[HSE06] cubic MgNi3O4 [Pm-3m], temperature: 300: share of the heat-carrying phonons' scattering that is by four-phonon collisions at 300 K by the Boltzmann equation in HSE06 = 5.9 %, free path beyond which half of the heat is carried at 300 K by the Boltzmann equation in HSE06 = 521.5 nm
[r2SCAN] rhombohedral LaAgO2 [R-3m]: density = 5.95 g/cm³, energy above competing phases = 23 meV/atom, cohesive energy = 5.49 eV/atom
[r2SCAN] tetragonal SrPo3 [I4/mmm] (remark: the magnetic order is undecided): magnetic moment = 0.2 μB per atom
[r2SCAN] cubic V6IrSi [Pm-3]: density = 8.31 g/cm³, energy above competing phases = 19 meV/atom, cohesive energy = 5.49 eV/atom, states at Fermi level = 1.04 per eV per atom
[r2SCAN] cubic Sr4TiTa3O12 [Im-3m]: shear modulus = 99 GPa, Young's modulus = 254 GPa
[r²SCAN+rVV10] 3C-SiC [F-43m]: bulk modulus = 229 GPa; vs lab value: bulk modulus = 224 GPa (β (cubic))
[r²SCAN+U] BaMn2V2O8 [R-3]: shear modulus = 39 GPa, Young's modulus = 99 GPa
[HSE06+MBD] β-arsenic telluride, scheme: MBD, parts: layers: exfoliation energy in HSE06+MBD = 14.2 meV/Å²
[r2SCAN] monoclinic Sb4Si3O12(110) surface [C2] (remark: may be polar): surface energy = 0.8 J/m²
[r²SCAN+rVV10] monoclinic Mg2Cd8Sb3As17 [C2]: shear modulus = 21 GPa, Young's modulus = 53 GPa
[r2SCAN] thortveitite-type yttrium disilicate, temperature: 300: lattice thermal conductivity in its best direction at 300 K by the Boltzmann equation in r2SCAN = 10.87 W/(m K), mean lattice thermal conductivity with one isotope of each element at 300 K by the Boltzmann equation in r2SCAN = 8.53 W/(m K), share of the heat-carrying phonons' scattering that is by four-phonon collisions at 300 K by the Boltzmann equation in r2SCAN = 14.3 %, free path beyond which half of the heat is carried at 300 K by the Boltzmann equation in r2SCAN = 40.6 nm, lattice thermal conductivity along a at 300 K by the Boltzmann equation in r2SCAN = 10.81 W/(m K), lattice thermal conductivity along b at 300 K by the Boltzmann equation in r2SCAN = 6.32 W/(m K); vs lab value: thermal conductivity = 5.4 W/(m K) (295 K)
[r2SCAN] tetragonal pentamolybdenum trisilicide [I4/mcm]: density = 8.23 g/cm³, energy above competing phases = -28 meV/atom, cohesive energy = 5.67 eV/atom, states at Fermi level = 0.50 per eV per atom; vs lab value: density = 8.24 g/cm³ (tetragonal)
[r2SCAN] CsGe2Br5 [P1], (11-1) surface: surface energy = 0.1 J/m²
[r²SCAN+rVV10] MgGeSb2 [I-42d]: density = 4.55 g/cm³, energy above competing phases = 94 meV/atom, cohesive energy = 2.98 eV/atom
[r2SCAN] rhombohedral CsMoBr4 [R3m]: shear modulus = 5 GPa, Young's modulus = 12 GPa
[HSE06] cubic MgBe7Te8 [F-43m]: calculated band gap = 2.7 eV